Computed values

NiTi<sub>3</sub> [Pm-3n]; HSE06 (remark: without LO-TO splitting); top optical phonon 291 cm⁻¹
GaCuPdIr [F-43m], (001) biaxial strain, ε = -1%; PET-MAD-S 1.6 (machine-learned potential) (remark: without LO-TO splitting); top optical phonon 224 cm⁻¹
AgCo<sub>3</sub>C [Pm-3m]; HSE06 (remark: doubtful); shear modulus (Hill average) 88.91 GPa; Young's modulus (Hill average) 226.8 GPa; elastic constant C11 314.6 GPa; elastic constant C12 95.05 GPa; elastic constant C44 77.18 GPa; Poisson's ratio (Hill average) 0.275
ZnNiBaBr<sub>6</sub> [P312]; LDA; energy of formation -1.34 eV per atom
TiTe [Pnma]; LDA; density of states within about 0.4 eV of the Fermi level 0.799 states/eV per atom
BaHfP2 [R-3m]; r²SCAN; density of states within about 0.2 eV of the Fermi level 0.127 states/eV per atom
AlIn<sub>4</sub>CuTe<sub>8</sub> [P-42m]; r²SCAN; lowest optical phonon at the zone centre (negative if imaginary) 36.38 cm⁻¹; mean lattice thermal conductivity at 300 K 2.837 W/(m K); lattice thermal conductivity across the c axis at 300 K 2.835 W/(m K); mean lattice thermal conductivity at 300 K with a single isotope of each element 2.862 W/(m K)
InB3Sb2As2 [Cm]; r²SCAN+SOC; density of states within about 0.2 eV of the Fermi level 0.153 states/eV per atom
Mg<sub>2</sub>GeSiAs<sub>4</sub> [I-4]; HSE06; lowest optical phonon at the zone centre (negative if imaginary) 80.14 cm⁻¹
SnCoFe<sub>2</sub> [F-43m]; revTPSS; energy of formation -0.08 eV per atom
CuAu [Pm-3m]; vdW-DF-cx; energy of formation -0.05 eV per atom [expt.: CuAu (P4/mmm): formation enthalpy -18 kJ/mol, or -0.091 eV/atom]
SrP<sub>2</sub>O<sub>6</sub> [P-31m]; r²SCAN+D4; energy of formation -2.56 eV per atom [expt.: SrP2O6 (phase not stated): formation enthalpy -587.5 kcal/mol (derived from vapour pressure data, Knudsen effusion)]
4H-SnSe<sub>2</sub>; HSE06; theoretical band gap 1.12 eV [expt.: SnSe2 (P-3m1): band gap 1.03 eV (n-type)]
ZnCsRbO<sub>2</sub> [I4mm]; GGA-PBEsol; theoretical band gap 1.99 eV
B8 AlAs, -1% [0001] uniaxial strain; GGA-PBEsol; lowest optical phonon at the zone centre (negative if imaginary) 161.5 cm⁻¹
SnMgPSb [I2<sub>1</sub>2<sub>1</sub>2<sub>1</sub>]; TPSS; theoretical smallest direct gap 0.569 eV